crystal & space group & case & theory & result & experiment \\
\hline
cubic hafnium(IV) nitride & - & ε_[111] = +1.2%, uniaxial & HISS & calculated smallest direct gap 2.444 eV; hole mass (harmonic mean over directions) 0.493 m_e; energy relative to the unstrained cell 1.416 meV/atom; uniaxial stress, positive in tension 3.462 GPa & unstrained Hf3N4 (I-43d): band gap 1.8 eV (at an unstated temperature, by x-ray absorption and emission) \\
AlGa$_3$P$_2$As$_2$ & R3m, no. 160 & - & B3LYP & calculated smallest direct gap 2.292 eV & - \\
C$_7$H$_{10}$O$_5$ & P1, no. 1 & - & DD-r2SCANH & calculated smallest direct gap 9.290 eV & - \\
Ba$_2$Cu$_2$Te$_2$Se & C2/m, no. 12 & - & AM05 & calculated smallest direct gap 1.346 eV & - \\
Ba$_2$PbO$_2$S$_2$ & P2$_1$/m, no. 11 & - & SOGGA & calculated smallest direct gap 1.265 eV & - \\
Zn5S3Se2 & R3m & - & DFT-PBEsol & calculated smallest direct gap 1.396 eV & - \\
Cd$_3$Zn$_3$SSe$_5$ & P3m1, no. 156 & - & vdW-DF-cx & calculated smallest direct gap 0.691 eV & - \\
UNiCu$_4$ & F$\bar{4}$3m, no. 216 & - & DFT-HSE06 & calculated smallest direct gap 0.614 eV & - \\
AlGa3Te3Se & Cm & -1% biaxial strain in the (001) plane & HSE06+D3 & calculated smallest direct gap 1.715 eV; energy relative to the unstrained cell 1.892 meV/atom; mean in-plane stress, positive in tension -1.005 GPa & - \\
Rb$_3$SbBr$_6$ & Fm$\bar{3}$m, no. 225 & at 1.5 GPa & PBEsol+D3(BJ) & calculated smallest direct gap 2.728 eV & - \\
Sc2Hg3Sb4 & P-43m & - & DFT-r2SCAN & calculated smallest direct gap 0.737 eV & - \\
Ca3WO6 & P21/c & +2.4% uniaxial strain along [100] & DFT-HSE06 & calculated smallest direct gap 4.779 eV; median energy of the optical transitions 9.534 eV & - \\
cadmium sulphide & R3m, no. 160 & - & TASK & calculated smallest direct gap 2.687 eV & CdS (P63mc): band gap 2.42 eV (bulk) \\
Ba$_2$ZnS$_3$ & Pnma, no. 62 & (001) plane strained biaxially by -0.8% & HISS & calculated smallest direct gap 3.314 eV & unstrained Ba2ZnS3 (Pnma): band gap 3.18 eV (powder, optical absorption spectrum) \\
MgZn$_2$O$_3$ & I$\bar{4}$m2, no. 119 & - & AM05 & calculated smallest direct gap 1.415 eV & MgZn2O3 (alloy, P63mc): band gap 3.99 eV (film, optical transmission) \\
HfTi2GeO8 & Cmmm & on the lattice of HfSn2GeO8 & DFT-HSE06 & calculated smallest direct gap 3.230 eV & - \\
Au$_2$GeO$_3$ & Cc, no. 9 & - & PBEsol+U+D3(BJ) & calculated smallest direct gap 0.520 eV & - \\
Hf2Te3SCl4 & Cm & - & HSE06+D3 & calculated smallest direct gap 1.629 eV & - \\
wurtzite-derived beryllium silicon nitride & - & biaxially strained by +1.5% in the (001) plane, cell otherwise fixed & rSCAN & calculated smallest direct gap 6.020 eV & - \\
C20H12F2N4O4 & C2/c & +0.5% biaxial strain in the (100) plane & DFT (LDA) & calculated smallest direct gap 1.412 eV & - \\
Ge$_4$Zn$_2$O$_4$Br$_3$Cl & P1, no. 1 & at 4 GPa & evGW0@r2SCAN & calculated smallest direct gap 3.403 eV & - \\
Cd$_4$Te$_2$SSe & Cm, no. 8 & - & DFT-HSE06 & calculated smallest direct gap 1.381 eV; hole mass (harmonic mean over directions) 0.359 m_e & - \\
HgMoF$_6$ & R$\bar{3}$, no. 148 & - & DFT-PBEsol & calculated smallest direct gap 0.706 eV & - \\
Al2S3 & I41md & - & DFT-HSE06 & calculated smallest direct gap 4.263 eV; shear modulus (Hill average) 21.36 GPa; Young's modulus (Hill average) 52.84 GPa; elastic constant C11 84.35 GPa; elastic constant C12 11.67 GPa; elastic constant C13 13.52 GPa & Al2S3 (α, P61): band gap 4.1 eV (300 K) \\
Be$_2$STe & I$\bar{4}$2d, no. 122 & - & DFT-PBEsol & calculated smallest direct gap 2.057 eV & - \\
Li$_2$SrSe$_2$ & P$\bar{3}$m1, no. 164 & - & DFT-HSE06 & calculated smallest direct gap 4.116 eV; hole mass (harmonic mean over directions) 0.522 m_e & - \\
carbon dioxide & P4$_2$/mnm, no. 136 & at 3 GPa & DD-RSH-CAM & calculated smallest direct gap 12.70 eV & - \\
C$_4$H$_{10}$Cl$_2$N$_6$O$_4$Zn & P2$_1$/c, no. 14 & at 4 GPa & DFT-r2SCAN & calculated smallest direct gap 5.122 eV & - \\
Ca$_3$GeO$_5$ & P$\bar{4}$3m, no. 215 & - & DFT-PBEsol & calculated smallest direct gap 2.660 eV & - \\
Mg4Nb2O9 & P3 & - & HLE17 & calculated smallest direct gap 2.506 eV & - \\
K$_4$HgP$_2$ & R$\bar{3}$m, no. 166 & - & DFT (LDA) & calculated smallest direct gap 0.893 eV & - \\
CdSc2O4 & Fd-3m & at 4 GPa & GW (G0W0@PBE) & calculated smallest direct gap 4.404 eV & - \\